Calculated properties

- Pt5Ni (Cmmm): DFT-PBEsol lattice constant a 3.855 Å, lattice constant b 11.57 Å, lattice constant c 3.860 Å, density 19.95 g/cm³, mean distance to the nearest neighbour 2.691 Å, shortest distance between two atoms 2.682 Å
- CoTi (Cmcm): DFT (r2SCAN) lattice constant a 2.943 Å, lattice constant b 17.71 Å, lattice constant c 4.001 Å, density 6.805 g/cm³, mean distance to the nearest neighbour 2.424 Å, shortest distance between two atoms 2.387 Å
- Cu2O4Y (C2/c): DFT (r2SCAN) lattice constant a 7.964 Å, lattice constant b 9.555 Å, lattice constant c 5.633 Å
- AgGeMg2Te4 (I-42m), Si dopant on a Ge site, substituted fraction x = 1/5: DFT (r2SCAN) lattice constant a 6.504 Å, lattice constant c 12.57 Å, mean distance from the doped site to its 4 nearest neighbours 2.557 Å, change in volume per atom -0.264 %
- AsGa5InN5 (Cm): DFT (r2SCAN) lattice constant a 12.56 Å, lattice constant b 3.359 Å, lattice constant c 8.079 Å
- Co3Ru3TiW (P-4m2): DFT (r2SCAN) lattice constant a 3.711 Å, lattice constant c 7.389 Å, density 11.61 g/cm³, mean distance to the nearest neighbour 2.578 Å, mean distance from Co to its 12 nearest neighbours 2.609 Å
- AlPSe3 (C2/m), As substituting for P, 1 in 6: r²SCAN+D3(BJ) lattice constant a 17.05 Å, lattice constant b 3.470 Å, lattice constant c 10.05 Å, mean distance from the doped site to its 3 nearest neighbours 2.438 Å, change in volume per atom 0.548 %
- Ge3Ni4Y2Zn (C222): DFT (r2SCAN) lattice constant a 5.694 Å, lattice constant b 5.699 Å, lattice constant c 9.682 Å
- SnGe3O8 (C2), Bi substituting for Ge (site 2 of 2), 1 in 6: hybrid DFT (HSE06) lattice constant a 7.569 Å, lattice constant b 7.333 Å, lattice constant c 7.823 Å, mean distance from the doped site to its 4 nearest neighbours 2.090 Å, change in volume per atom 8.991 %
- N6Ta3TiW2 (P3m1): DFT (r2SCAN) lattice constant a 2.913 Å, lattice constant c 17.02 Å
- Ge3NiPt4Sr2 (P-4m2), Ga dopant on a Pt site (site 2 of 3), doped with 12.5% gallium: DFT (r2SCAN) lattice constant a 4.303 Å, lattice constant c 10.37 Å, mean distance from the doped site to its 4 nearest neighbours 2.603 Å, change in volume per atom 0.345 %
- AlCoU (P-62m), Si dopant on an Al site, substituted fraction x = 1/9: DFT-PBEsol lattice constant a 6.435 Å, lattice constant c 3.970 Å, mean distance from the doped site to its 12 nearest neighbours 2.758 Å, change in volume per atom -0.495 %
- 2H β-gallium selenide, Pt dopant on a Se site, substituted fraction x = 1/16: r²SCAN+D3(BJ) lattice constant a 3.743 Å, lattice constant c 15.79 Å, mean distance from the doped site to its 3 nearest neighbours 2.430 Å, change in volume per atom -2.547 %
- Al4Co5Nb (P4/mmm): DFT (r2SCAN) lattice constant a 2.793 Å, lattice constant c 15.08 Å
- Ge2SnTe3 (P3m1): r²SCAN+rVV10 lattice constant a 4.257 Å, lattice constant c 11.07 Å, density 6.179 g/cm³, mean distance to the nearest neighbour 2.883 Å, mean spacing of the layers 11.07 Å
- BeCd3Te4 (I-42m): DFT (r2SCAN) lattice constant a 6.337 Å, lattice constant c 12.59 Å, density 5.629 g/cm³, mean distance to the nearest neighbour 2.610 Å, mean distance from Cd to its 4 nearest neighbours 2.836 Å
- Cd2Hg2Te5Zn (I-4m2): hybrid DFT (HSE06) lattice constant a 4.577 Å, lattice constant c 32.48 Å, density 6.488 g/cm³, mean distance to the nearest neighbour 2.793 Å, shortest distance between two atoms 2.703 Å
- CuNi4Ta (F-43m), Fe dopant on a Ni site, substituted fraction x = 1/16: DFT (r2SCAN) lattice constant a 6.570 Å, mean distance from the doped site to its 6 nearest neighbours 2.300 Å, change in volume per atom 0.782 %
- La2CuO4 (Cmce): DFT (r2SCAN) lattice constant a 5.314 Å, lattice constant b 13.16 Å, lattice constant c 5.451 Å [experimental value: a = 5.37, b = 13.15, c = 5.406 Å (diffraction, on the paper's own axes)]
- Sn2GeSi (I212121), Sb substituting for Sn (next to 2 Ge and 2 Sn), 1 in 16: DFT (r2SCAN) lattice constant a 6.090 Å, lattice constant b 6.103 Å, lattice constant c 12.03 Å, mean distance from the doped site to its 4 nearest neighbours 2.795 Å, change in volume per atom 0.692 %
- Co2GeMg2 (C2/m): DFT-PBEsol lattice constant a 8.319 Å, lattice constant b 8.317 Å, lattice constant c 4.194 Å
- MgP3Rh4Y2 (C222), Sb dopant on a P site (8-fold site), substituted fraction x = 1/9: DFT (r2SCAN) lattice constant a 5.572 Å, lattice constant b 5.577 Å, lattice constant c 10.77 Å, mean distance from the doped site to its 8 nearest neighbours 2.781 Å, change in volume per atom 2.233 %
- PtSe4Zr (C2/m): r²SCAN+D3(BJ) lattice constant a 13.99 Å, lattice constant b 3.740 Å, lattice constant c 12.46 Å
- Hg4Se3Te3Zn2 (P3m1): DFT (r2SCAN) lattice constant a 4.391 Å, lattice constant c 21.68 Å
- RbGaP (C2/m), Te substituting for P, 1 in 12: DFT (r2SCAN) lattice constant a 10.62 Å, lattice constant b 4.115 Å, lattice constant c 8.436 Å, mean distance from the doped site to its 3 nearest neighbours 2.840 Å, change in volume per atom 3.687 %
- CN2O3Ti6 (C2/m): DFT (r2SCAN) lattice constant a 13.22 Å, lattice constant b 3.014 Å, lattice constant c 6.069 Å, density 5.308 g/cm³, mean distance to the nearest neighbour 2.099 Å, β of the conventional cell 103.9 °
- Cs2H4Pt (P42/mnm), Ag dopant on a Pt site, substituted fraction x = 1/4: DFT (r2SCAN) lattice constant a 6.198 Å, lattice constant c 8.877 Å, mean distance from the doped site to its 4 nearest neighbours 1.766 Å, change in volume per atom 1.213 %
- PbPo (Fm-3m): DFT (r2SCAN) lattice constant a 6.667 Å [experimental value: a = 6.59 Å (NaCl type, 298 K)]
- damiaoite (In2Pt), Hf dopant on a Pt site, substituted fraction x = 1/8: DFT (r2SCAN) lattice constant a 6.473 Å, mean distance from the doped site to its 8 nearest neighbours 2.936 Å, change in volume per atom 3.284 %
- Bi3InSe6 (P21/m), Cd dopant on a Bi site (site 1 of 3), doped with 16.7% cadmium: DFT (r2SCAN) lattice constant a 12.77 Å, lattice constant b 4.111 Å, lattice constant c 12.21 Å, mean distance from the doped site to its 6 nearest neighbours 2.843 Å, change in volume per atom -2.279 %
- 15R-zinc sulfide, As dopant on a S site (site 1 of 5), substituted fraction x = 1/15: DFT (r2SCAN) lattice constant a 3.807 Å, lattice constant c 47.24 Å, mean distance from the doped site to its 4 nearest neighbours 2.393 Å, change in volume per atom 0.927 %
- N2PSnZr4 (P-6m2): DFT (r2SCAN) lattice constant a 3.374 Å, lattice constant c 13.22 Å